Q: What does G0W0 with the Bethe-Salpeter equation (from r2SCAN) give for La2MoO6 (P212121)?
A: The calculated optical bandgap at the G0W0/BSE level is 3.44 eV, the G0W0-BSE energy of the first direct exciton is 3.44 eV and the calculated exciton binding energy included in the optical gap is 0.92 eV.
When La2MoO6 (I-42m) is measured, the band gap is 3.65 eV (powder, absorption edge from reflection spectrum).

Task: estimate the G0W0 with the Wannier-Mott model (from r2SCAN) result for Ba3Sr3Bi2N2 (P63/mmc) (remark: with the binding by the Wannier-Mott model).
Answer: calculated optical bandgap at the G0W0/BSE level 1.48 eV

Task: estimate the G0W0 with the Bethe-Salpeter equation (from r2SCAN) result for SrB2Se4 (I422) (remark: estimated for the indirect exciton, with the direct one at 3.22 eV).
Answer: calculated optical bandgap at the G0W0/BSE level 2.93 eV

Task: estimate the G0W0 with the Bethe-Salpeter equation (from r2SCAN) result for Sc2Ti2O7 (Fd-3m).
Answer: calculated optical bandgap at the G0W0/BSE level 3.84 eV, G0W0-BSE energy of the first direct exciton 3.88 eV and calculated exciton binding energy included in the optical gap 0.31 eV

Q: What does G0W0 with the Bethe-Salpeter equation (from r2SCAN) give for GaOF (Pnma)?
A: The calculated optical bandgap at the G0W0/BSE level is 5.40 eV, the G0W0-BSE energy of the first direct exciton is 5.40 eV and the calculated exciton binding energy included in the optical gap is 0.52 eV.

Task: estimate the G0W0 with the Wannier-Mott model (from r2SCAN) result for LiGeSbTe3 (P3m1) (remark: estimated for the indirect exciton, with the direct one at 1.17 eV, and with the binding by the Wannier-Mott model).
Answer: calculated optical bandgap at the G0W0/BSE level 1.10 eV

Task: estimate the G0W0 with the Bethe-Salpeter equation (from r2SCAN) result for pyrochlore Lu2Sn2O7.
Answer: calculated optical bandgap at the G0W0/BSE level 4.74 eV, G0W0-BSE energy of the first direct exciton 4.74 eV and calculated exciton binding energy included in the optical gap 0.26 eV

Q: What does G0W0 with the Bethe-Salpeter equation (from r2SCAN) give for LiRhO2 (Fd-3m)?
A: The calculated optical bandgap at the G0W0/BSE level is 2.41 eV, the G0W0-BSE energy of the first direct exciton is 2.41 eV and the calculated exciton binding energy included in the optical gap is 0.80 eV.

Task: estimate the G0W0 with the Bethe-Salpeter equation (from r2SCAN) result for In2O(PO4) (P-1) (remark: estimated for the indirect exciton, with the direct one at 3.73 eV).
Answer: calculated optical bandgap at the G0W0/BSE level 3.53 eV

Task: estimate the G0W0 with the Wannier-Mott model (from r2SCAN) result for Ba3AlSb3 (Cmce) (remark: with the binding by the Wannier-Mott model).
Answer: calculated optical bandgap at the G0W0/BSE level 1.21 eV and G0W0-BSE energy of the first direct exciton 1.21 eV

Task: estimate the G0W0 with the Bethe-Salpeter equation (from r2SCAN) result for orthorhombic CaHfO3.
Answer: calculated optical bandgap at the G0W0/BSE level 6.35 eV, G0W0-BSE energy of the first direct exciton 6.35 eV and calculated exciton binding energy included in the optical gap 0.53 eV

Task: estimate the G0W0 with the Wannier-Mott model (from r2SCAN) result for AlSiTe (R-3m) (remark: estimated for the indirect exciton, with the direct one at 2.30 eV, and with the binding by the Wannier-Mott model).
Answer: calculated optical bandgap at the G0W0/BSE level 2.03 eV

Q: What does G0W0 with the Bethe-Salpeter equation (from r2SCAN) give for La2MgSnO6 (P21/c) (remark: estimated for the indirect exciton, with the direct one at 6.28 eV)?
A: The calculated optical bandgap at the G0W0/BSE level is 6.02 eV.

Q: What does G0W0 with the Bethe-Salpeter equation (from r2SCAN) give for Y2TiWO8 (I-4) (remark: estimated for the indirect exciton, with the direct one at 4.29 eV)?
A: The calculated optical bandgap at the G0W0/BSE level is 4.16 eV.

Q: What does G0W0 with the Bethe-Salpeter equation (from r2SCAN) give for elpasolite K2NaYF6?
A: The calculated optical bandgap at the G0W0/BSE level is 9.42 eV, the G0W0-BSE energy of the first direct exciton is 9.42 eV and the calculated exciton binding energy included in the optical gap is 1.58 eV.

Task: estimate the G0W0 with the Wannier-Mott model (from r2SCAN) result for BaGa2GeSe6 (P1) (remark: with the binding by the Wannier-Mott model).
Answer: calculated optical bandgap at the G0W0/BSE level 3.22 eV and G0W0-BSE energy of the first direct exciton 3.22 eV
When BaGa2GeSe6 (alloy, R3) is measured, the band gap is 2.22 eV.

Task: estimate the G0W0 with the Bethe-Salpeter equation (from r2SCAN) result for Hf3SiO8 (I-42m) (remark: estimated for the indirect exciton, with the direct one at 6.22 eV).
Answer: calculated optical bandgap at the G0W0/BSE level 5.98 eV

Task: estimate the G0W0 with the Bethe-Salpeter equation (from r2SCAN) result for K4Hf5O12 (P-3m1).
Answer: calculated optical bandgap at the G0W0/BSE level 4.96 eV, G0W0-BSE energy of the first direct exciton 4.97 eV and calculated exciton binding energy included in the optical gap 0.43 eV

Task: estimate the G0W0 with the Bethe-Salpeter equation (from r2SCAN) result for Ca3Al2Ge3O12 (Ia-3d).
Answer: calculated optical bandgap at the G0W0/BSE level 6.31 eV, G0W0-BSE energy of the first direct exciton 6.31 eV and calculated exciton binding energy included in the optical gap 0.51 eV
In the lab, it shows an optical gap of 6.0 eV (garnet, approximate, absorption edge near 210 nm, diffuse reflectance).

Q: What does G0W0 with the Bethe-Salpeter equation (from r2SCAN) give for C12H7O3F (P-1)?
A: The calculated optical bandgap at the G0W0/BSE level is 3.84 eV, the G0W0-BSE energy of the first direct exciton is 3.84 eV, the calculated exciton binding energy included in the optical gap is 1.31 eV and the binding energy of the lowest-lying singlet exciton with one-shot GW energies is 1.31 eV.

Task: estimate the G0W0 with the Bethe-Salpeter equation (from r2SCAN) result for Sr5Ga6O14 (P21/c).
Answer: calculated optical bandgap at the G0W0/BSE level 5.09 eV, G0W0-BSE energy of the first direct exciton 5.11 eV and calculated exciton binding energy included in the optical gap 0.53 eV

Q: What does G0W0 with the Bethe-Salpeter equation (from r2SCAN) give for β-YF3?
A: The calculated optical bandgap at the G0W0/BSE level is 10.50 eV, the G0W0-BSE energy of the first direct exciton is 10.50 eV and the calculated exciton binding energy included in the optical gap is 1.76 eV.

Q: What does G0W0 with the Bethe-Salpeter equation (from r2SCAN) give for GaAlO3 (R32) (remark: estimated for the indirect exciton, with the direct one at 6.85 eV)?
A: The calculated optical bandgap at the G0W0/BSE level is 6.69 eV.
In experiments on GaAlO3 (alloy, R-3c), the band gap is 6.45 eV (film, XPS energy-loss onset).

Task: estimate the G0W0 with the Bethe-Salpeter equation (from r2SCAN) result for Li4Ca(BO3)2 (Pnnm).
Answer: calculated optical bandgap at the G0W0/BSE level 7.05 eV, G0W0-BSE energy of the first direct exciton 7.05 eV and calculated exciton binding energy included in the optical gap 1.16 eV